Task: estimate the rVV10 result for monoclinic PbGeF4 (P21).
Answer: mean electron effective mass 1.13 m_e

Q: What does DFT-LDA give for a substitutional Pb atom (Pb_Sb) in A7 Sb (1 in 32) (remark: doubtful: it includes the strain energy of another functional's geometry)?
A: The substitution energy is 0.04 eV.

Task: estimate the rigid-ion Morse (force field) result for the (001) facet of karrooite (Ti2MgO5) (Cmcm) (10.0 Å film).
Answer: surface energy 1.41 J/m2

Q: What does GGA-PBEsol give for the (111) surface of C (Fd-3m) (14.4 Å film, hydrogen-capped)?
A: The electron affinity is 0.76 eV.

Q: What does GGA-PBEsol give for the (100) facet of orthorhombic ScLa3 (Imm2) (7.2 Å film)?
A: The mean distance to the nearest neighbour is 3.340 Å, the distance between the film's outermost nuclei is 5.525 Å and the shortest distance between two atoms is 3.239 Å.

Q: What does GGA-PBEsol give for neutral antisite P on the In sublattice (P_In) (next to 3 P and 1 Sb) in rhombohedral In2PSb (R3m) (28-atom cell)?
A: The density of states within about 0.4 eV of the Fermi level is 0.122 states/eV per atom.

Q: What does PET-OMAD-S (machine-learned potential) give for hexagonal AlNb4TiC2 (P-6m2) (remark: without LO-TO splitting)?
A: The highest zone-center phonon frequency is 635 cm-1.

Task: estimate the DFT-LDA result for hexagonal NiCsCl3 (P63/mmc).
Answer: calculated band gap 0.88 eV
Measurements on NiCsCl3 (P63/mmc) find an optical gap of 3.51 eV (powder, diffuse reflectance).

Q: What does GGA-PBE give for the (010) facet of monoclinic CoMo2S4 (C2/m) (8.0 Å film)?
A: The work function is 4.92 eV.

Task: estimate the GGA-PBEsol result for Au.
Answer: Drude plasma energy (mean over directions) 8.928 eV, resistivity times mean free path, ρλ (mean over directions) 8.369 10⁻¹⁶ Ω m², Poisson's ratio (Hill average) 0.435, longitudinal speed of sound in a polycrystal 3.272 km/s, transverse speed of sound in a polycrystal 1.109 km/s and elastic Debye temperature 146.0 K
As measured, Au (Fm-3m) has a plasma energy of 9.02 eV (Drude fit to measurements, epsilon infinity taken as 1), a Poisson's ratio of 0.42 (hard drawn), a longitudinal speed of sound of 3240 m/s (293 K, hard-drawn), a transverse speed of sound of 1200 m/s (293 K, hard-drawn) and a Debye temperature of 165 K (compiled low-temperature limit).

Q: What does GGA-PBE give for rhombohedral AlGaS3 (R3c)?
A: The formation energy is -0.78 eV/atom.

Task: estimate the r2SCAN+rVV10 result for a neutral vacancy on the S sublattice (V_S) (4-fold site) in monoclinic Ga2NiS4 (C2/m) (28-atom cell) (remark: doubtful).
Answer: net spin moment of the cell 0.001 μB and largest spin moment on one atom 1.338 μB

Q: What does GGA-PBE give for a (0001)-oriented film of Co2Fe (about 12 Å thick ({111} on the underlying cubic axes))?
A: The work function is 4.92 eV.

Task: estimate the GGA-PBE result for the (110) facet of orthorhombic NiCo3B2 (Fmm2) (5.4 Å film).
Answer: work function 4.66 eV

Q: What does GGA-PBE give for W2B (I4/mcm)?
A: The calculated band gap is 0.00 eV.
In the lab, it shows a band gap of 0 eV (a metal, no gap).

Task: estimate the r2SCAN meta-GGA result for the (111) surface of L12 Pt3Zn (Pm-3m) (6.7 Å film).
Answer: work function 5.25 eV